At the PBE+D3 level, a freestanding sheet of As₂SeS₂ shows a calculated min. direct gap of 2.202 eV. At the PBEsol level, SnGeSi₂O₈ in Pm, #6 shows a calculated min. direct gap of 2.302 eV. Experimentally, ZnTe (P63mc) has a band gap of 2.3 eV (nanostructure, micro-photoluminescence of single nanowires at room temperature). According to PBE+D3(BJ), wurtzite ZnTe in P63mc has a calculated min. direct gap of 1.220 eV. At the GW (G0W0@PBE) level, TlGeI₃ in R3m, #160 (+1.6% uniaxial strain along [0001], other dimensions held) shows a calculated min. direct gap of 1.586 eV.